First-principles data

According to PBEsol, MnCo4Ni3 in P-4m2 has a unit cell dimension a of 3.506 Å, a c lattice constant of 6.911 Å, a theoretical density of 9.121 g/cm³ and an average nearest-neighbour interatomic distance of 2.434 Å.

At the PBE+D3(BJ) level, lithium formate monohydrate (LiCH3O3) (biaxial ε∥ = -0.5%, (001) plane) shows a unit cell dimension a of 9.868 Å, a c lattice constant of 4.844 Å, a theoretical density of 1.528 g/cm³, an average nearest-neighbour interatomic distance of 1.207 Å, a shortest H nearest-neighbour distance of 0.990 Å and a maximum first-shell bond length around hydrogen of 1.109 Å. In experiments on LiCH3O3 (Pna21), a = 9.974, b = 6.41, c = 4.833 Å (single crystal, 110 K, high-resolution single-crystal X-ray diffraction, on the paper's own axes).

At the PBE+U level, Rb5GdMo4O16 in P2/m shows a unit cell dimension a of 8.172 Å, a cell length b of 6.232 Å, a c lattice constant of 10.06 Å and a lattice angle β of the conventional cell of 106.4 °.

According to PBE+D3(BJ), Bi2Se3 in Pnma has a unit cell dimension a of 11.66 Å, a cell length b of 4.120 Å, a c lattice constant of 11.43 Å, a theoretical density of 7.924 g/cm³, an average nearest-neighbour interatomic distance of 2.813 Å and a shortest Se nearest-neighbour distance of 2.763 Å. In the lab, it shows a = 11.83, b = 4.09, c = 11.62 Å (diffraction, on the paper's own axes). In the lab, Bi2Se3 (R-3m) shows a density of 7.51 g/cm³ (298 K).

At the PBEsol level, GaAlNP in P3m1 shows a unit cell dimension a of 3.460 Å, a c lattice constant of 5.801 Å, a theoretical density of 3.911 g/cm³ and an average nearest-neighbour interatomic distance of 2.058 Å.

At the PBEsol level, CsBrF in I4/mmm shows a unit cell dimension a of 4.279 Å, a c lattice constant of 19.60 Å, a theoretical density of 4.291 g/cm³ and an average nearest-neighbour interatomic distance of 2.570 Å.

According to PBE, W2CoPtP2 in Pmn21 has a unit cell dimension a of 3.962 Å, a cell length b of 5.822 Å, a c lattice constant of 7.038 Å, a theoretical density of 13.98 g/cm³, an average nearest-neighbour interatomic distance of 2.253 Å and a shortest Co nearest-neighbour distance of 2.164 Å.

At the PBEsol level, Pt3PdZn4 in Pmm2 (+2.25% biaxial strain in the (001) plane) shows a unit cell dimension a of 3.906 Å, a cell length b of 4.038 Å, a c lattice constant of 7.243 Å, a theoretical density of 13.85 g/cm³, an average nearest-neighbour interatomic distance of 2.604 Å and a shortest Pd nearest-neighbour distance of 2.586 Å.

According to PBE+U, Ba3NiRuO6 in C2/c has a unit cell dimension a of 9.394 Å, a cell length b of 10.16 Å, a c lattice constant of 7.238 Å and a lattice angle β of the conventional cell of 93.30 °.

At the PBEsol level, a two-dimensional (2D) nanosheet of Bi3SbTe6 shows a unit cell dimension a of 4.314 Å, a cell length b of 7.491 Å, an average nearest-neighbour interatomic distance of 3.041 Å and a vertical distance between the top and bottom atoms of 7.482 Å.

According to PBEsol, EuScMn4P4 in P2/m (ε_[010] = +1.6%, uniaxial) has a unit cell dimension a of 6.368 Å, a cell length b of 3.796 Å, a c lattice constant of 6.396 Å, a theoretical density of 5.806 g/cm³, an average nearest-neighbour interatomic distance of 2.334 Å and a shortest P nearest-neighbour distance of 2.219 Å.

According to PBEsol, CdZnSeTe in P3m1 has a unit cell dimension a of 4.292 Å, a c lattice constant of 7.040 Å, a theoretical density of 5.682 g/cm³, an average nearest-neighbour interatomic distance of 2.540 Å, a shortest Cd nearest-neighbour distance of 2.640 Å and a maximum first-shell bond length around cadmium of 2.805 Å.

At the PBE level, AuCu2Sn in Amm2 (biaxial ε∥ = +1%, (001) plane) shows a unit cell dimension a of 4.396 Å, a cell length b of 6.006 Å, a c lattice constant of 10.05 Å, a theoretical density of 11.08 g/cm³, an average nearest-neighbour interatomic distance of 2.722 Å and a shortest Sn nearest-neighbour distance of 2.769 Å.

According to PBE+D3(BJ), SnPtS4 in P3m1 (biaxial ε∥ = +0.8%, (0001) plane) has a unit cell dimension a of 3.639 Å, a c lattice constant of 10.83 Å, a theoretical density of 5.912 g/cm³, an average nearest-neighbour interatomic distance of 2.491 Å, a shortest S nearest-neighbour distance of 2.407 Å and a maximum first-shell bond length around sulfur of 2.576 Å.

According to PBE+D3(BJ), NbWSe4 in P-6m2 (+1.2% biaxial strain in the (0001) plane) has a unit cell dimension a of 3.385 Å, a c lattice constant of 12.59 Å, a theoretical density of 7.875 g/cm³, an average nearest-neighbour interatomic distance of 2.570 Å, a shortest Se nearest-neighbour distance of 2.554 Å and a maximum first-shell bond length around selenium of 2.585 Å.

According to PBEsol, Ta2WMo2C5 in P3m1 (biaxial ε∥ = +1%, (0001) plane) has a unit cell dimension a of 2.971 Å, a c lattice constant of 14.13 Å, a theoretical density of 12.27 g/cm³, an average nearest-neighbour interatomic distance of 2.202 Å, a shortest C nearest-neighbour distance of 2.175 Å and a maximum first-shell bond length around carbon of 2.282 Å.

According to PBE+U, EuCu9Zn2 in P63/mmc has a unit cell dimension a of 5.079 Å and a c lattice constant of 15.74 Å.

At the PBE level, LaCrBC in P41 shows a unit cell dimension a of 4.047 Å and a c lattice constant of 15.15 Å.

According to PBEsol, ScAl7N8 in Cm has a unit cell dimension a of 9.991 Å, a cell length b of 6.346 Å, a c lattice constant of 5.490 Å, a theoretical density of 3.300 g/cm³, an average nearest-neighbour interatomic distance of 1.898 Å and a lattice angle β of the conventional cell of 90.06 °.

At the PBE level, ErV4Cr4Fe4 in I4/mmm shows a unit cell dimension a of 8.377 Å and a c lattice constant of 4.834 Å.

According to rev-vdW-DF2, ordered GeS0.5Se0.5 in P21/m has a unit cell dimension a of 4.356 Å, a cell length b of 3.789 Å, a c lattice constant of 10.75 Å, a theoretical density of 4.797 g/cm³, an average nearest-neighbour interatomic distance of 2.495 Å and a lattice angle β of the conventional cell of 90.63 °.

According to PBE, Cu2InGaO4 in P-3m1 (biaxial ε∥ = +1.2%, (0001) plane) has a unit cell dimension a of 3.225 Å, a c lattice constant of 11.57 Å, a theoretical density of 5.985 g/cm³, an average nearest-neighbour interatomic distance of 1.924 Å, a shortest Ga nearest-neighbour distance of 2.089 Å and a maximum first-shell bond length around gallium of 2.089 Å.

According to r2SCAN, RuIr5 in C2/m has a unit cell dimension a of 4.694 Å, a cell length b of 8.134 Å, a c lattice constant of 4.694 Å, a theoretical density of 20.88 g/cm³, an average nearest-neighbour interatomic distance of 2.699 Å and a lattice angle β of the conventional cell of 109.5 °.

According to PBE, Y3Pd4 in R-3 has a unit cell dimension a of 13.27 Å, a c lattice constant of 5.765 Å, a theoretical density of 7.849 g/cm³, an average nearest-neighbour interatomic distance of 2.870 Å, a shortest Y nearest-neighbour distance of 2.868 Å and a maximum first-shell bond length around yttrium of 3.490 Å.

At the PBE+D3(BJ) level, WSSe in P-6m2 (biaxial ε∥ = -2.4%, (0001) plane) shows a unit cell dimension a of 3.136 Å, a c lattice constant of 25.14 Å, a theoretical density of 9.151 g/cm³, an average nearest-neighbour interatomic distance of 2.448 Å, a shortest W nearest-neighbour distance of 2.397 Å and a maximum first-shell bond length around tungsten of 2.518 Å.

According to PBE, MnCoNi6 in P4/mmm (-1% uniaxial strain along [001]) has a unit cell dimension a of 3.558 Å, a c lattice constant of 7.043 Å, a theoretical density of 8.680 g/cm³, an average nearest-neighbour interatomic distance of 2.485 Å, a shortest Mn nearest-neighbour distance of 2.516 Å and a maximum first-shell bond length around manganese of 2.532 Å.

According to PBEsol, 4H-ZnS in P63mc (initial structure: P63mc, variant 1) has a unit cell dimension a of 3.785 Å, a c lattice constant of 12.39 Å, a theoretical density of 4.210 g/cm³, an average nearest-neighbour interatomic distance of 2.319 Å and a shortest Zn nearest-neighbor distance of 2.318 Å. In experiments on it, a = 3.814, c = 12.46 Å (4H). In experiments on ZnS (α, P63mc), the density is 3.98 g/cm³ (300 K).

According to r2SCAN, WMoRu5Ir in Amm2 has a unit cell dimension a of 4.346 Å, a cell length b of 5.483 Å, a c lattice constant of 9.487 Å, a theoretical density of 14.36 g/cm³ and an average nearest-neighbour interatomic distance of 2.681 Å.

According to r2SCAN, HfZr3Se8 in C2/m (+1.2% uniaxial strain along [100]) has a unit cell dimension a of 16.46 Å, a cell length b of 3.848 Å, a c lattice constant of 12.20 Å, a theoretical density of 5.710 g/cm³, an average nearest-neighbour interatomic distance of 2.681 Å and a shortest Zr nearest-neighbour distance of 2.671 Å.

At the PBE level, TiVGeSi3 in C2 (ε_[001] = +0.8%, uniaxial) shows a unit cell dimension a of 4.761 Å, a cell length b of 8.229 Å, a c lattice constant of 4.919 Å, a theoretical density of 5.056 g/cm³, an average nearest-neighbour interatomic distance of 2.537 Å and a shortest Ti nearest-neighbour distance of 2.550 Å.

At the PBEsol level, InAlPAs in R3m (biaxial ε∥ = -1%, (0001) plane) shows a unit cell dimension a of 4.034 Å, a c lattice constant of 20.21 Å, a theoretical density of 4.332 g/cm³, an average nearest-neighbour interatomic distance of 2.462 Å, a shortest As nearest-neighbour distance of 2.443 Å and a maximum first-shell bond length around arsenic of 2.557 Å.

According to PBEsol, LaYTi2O6 in P4/mmm (P = 6 GPa) has a unit cell dimension a of 5.433 Å, a c lattice constant of 3.831 Å, a theoretical density of 6.160 g/cm³, an average nearest-neighbour interatomic distance of 2.075 Å, a shortest O nearest-neighbour distance of 1.915 Å and a maximum first-shell bond length around oxygen of 1.921 Å.